Calculated properties

Sc4SnC2Se (P-6m2), (11-20) surface, 5.1 Å film
functional: hybrid DFT (HSE06)
calculated band gap: 0.57 eV

TiNbMoCo (F-43m, no. 216)
functional: hybrid DFT (HSE06)
calculated band gap: 0.00 eV

HfTi2Fe3Rh3Ga3 (Imm2)
functional: HISS
remark: doubtful
calculated band gap: 1.32 eV

hcp Ca (0001), 16.0 Å thick film
functional: r2SCAN+D4
calculated band gap: 0.00 eV
observed: bulk Ca (phase not stated): band gap = 0 eV (metallic, no gap)

ScNbO4 (Cmcm, no. 63)
functional: r2SCANh
calculated band gap: 4.86 eV
observed: ScNbO4 (monoclinic wolframite-type, P2/c): band gap = 4.8 eV (powder, UV-vis diffuse reflectance)

NbPtS2Se2 (Pm, no. 6), two-dimensional (2D) nanosheet, N = 2 layers
functional: HSE06+D3(BJ)
calculated band gap: 0.00 eV

Ti4Al (Imma)
functional: rev-vdW-DF2
calculated band gap: 0.00 eV

TlSbTeO6 (11-20) (P312, no. 149), 10.6 Å thick film
functional: HISS
calculated band gap: 3.93 eV

Ta3IrRu3Al (I4mm)
functional: optB86b-vdW
calculated band gap: 0.00 eV

AgSnSi2Te4 (P2/m, no. 10)
functional: BEEF-vdW
calculated band gap: 0.00 eV

Zr5FePt2 (100) (Pbam, no. 55), 7.2 Å thick film
functional: hybrid DFT (HSE06)
calculated band gap: 0.00 eV

V3WIr4 (Imm2)
functional: hybrid DFT (HSE06)
calculated band gap: 0.00 eV

ordered Mg0.4Cd0.6S0.2Se0.8 (11-20) (R3m, no. 160), 6.3 Å thick film
functional: TASK
calculated band gap: 3.30 eV

CsRbScAgF6 (R3, no. 146)
functional: r2SCANh
calculated band gap: 4.95 eV

CoPt2 (110) (I4/mmm, no. 139), 7.6 Å thick film
functional: hybrid DFT (HSE06)
calculated band gap: 0.00 eV

Mg4La2PdPt (Amm2)
functional: DFT (r2SCAN)
calculated band gap: 0.00 eV

SnGe2C3Si2 (P1, no. 1)
functional: hybrid DFT (HSE06)
calculated band gap: 0.62 eV

NbAs2 (100) (C2/m, no. 12), 12.2 Å thick film
functional: rev-vdW-DF2
calculated band gap: 0.00 eV
observed: bulk NbAs2 (C2/m): band gap = 0 eV (a metal, no gap)

Hf3SSe2Te3 (R3), sheet, 2 layers
functional: r2SCAN+rVV10
remark: doubtful: the gap is so narrow that the bands may be crossed or inverted
calculated band gap: 0.14 eV

ordered InTa0.25Nb0.75O4 (C2, no. 5)
functional: MN12-SX
calculated band gap: 4.17 eV

HfZr4C4 (100) (I4/m, no. 87), 11.1 Å thick film
functional: DFT (r2SCAN)
calculated band gap: 0.00 eV

Sc4Pd2AuIn (R-3m)
functional: DFT (r2SCAN)
calculated band gap: 0.00 eV

VNi2Ge, (010)-oriented film, roughly 8 angstroms thick, using the ordered phase's crystallographic axes, outermost nickel atoms replaced by palladium
functional: DFT-PBEsol
calculated band gap: 0.00 eV

RbNaCuSb (P21/m, no. 11)
functional: DFT (r2SCAN)
calculated band gap: 0.52 eV

YHfPt4Ga2 (11-20) (P-6m2, no. 187), 4.3 Å thick film
functional: HISS
calculated band gap: 0.00 eV

Ca6SnSiNF (F-43m, no. 216)
functional: DFT (r2SCAN)
calculated band gap: 0.39 eV

Sc5SbSe5 (C2/m, no. 12)
functional: TM
calculated band gap: 0.00 eV

PtNi2Cu3 (P-6m2), (11-20) surface, 3.9 Å film
functional: DFT-PBEsol
calculated band gap: 0.00 eV

CuInTe2 (Pmn21), (100) surface, 11.0 Å film
functional: HISS+SOC
calculated band gap: 1.37 eV
observed: bulk CuInTe2 (I-42d): band gap = 1.0 eV

TaMoS4 (Pmma)
functional: PBEsol+DMFT
calculated band gap: 0.00 eV

Hf3PtCu2Zn3 (10-10) (P-62m, no. 189), 17.7 Å thick film
functional: hybrid DFT (HSE06)
calculated band gap: 0.00 eV

HgGaSbTe (R3m, no. 160)
functional: hybrid DFT (HSE06)
calculated band gap: 0.15 eV